crystal & space group & functional & result & observed \\
\hline
NiCeC$_2$ & #38 & LAK & lattice parameter along the a axis 3.937 Å; b 4.550 Å; lattice parameter c 6.178 Å & a = 3.875, b = 4.548, c = 6.16 Å (orthorhombic NiCeC2-type, 300 K, Amm2 setting, powder XRD, on the paper's own axes) \\
α-Ti & - & rVV10 & lattice parameter along the a axis 2.938 Å; lattice parameter c 4.655 Å & a = 2.95, c = 4.683 Å (293 K) \\